Computed values

SrPbCdO2ICl (space group Cm); MACE-MPA-0 (machine-learned potential); formation energy: -1.69 eV per atom
Pd3InSn2 (space group Cmmm); HSE06; calculated band gap: 0.00 eV
SnSe2 (space group I-42d); GAM; mean atomic volume: 35.7 Å³/atom; vs measured: SnSe2 (P-3m1): volume 25.73 Å³/atom (diffraction)
gadolinium disilicate (Gd2Si2O7) (space group C2/m); HSE06; mean atomic volume: 13.5 Å³/atom; vs measured: Gd2Si2O7 (P-1): volume 12.29 Å³/atom (diffraction)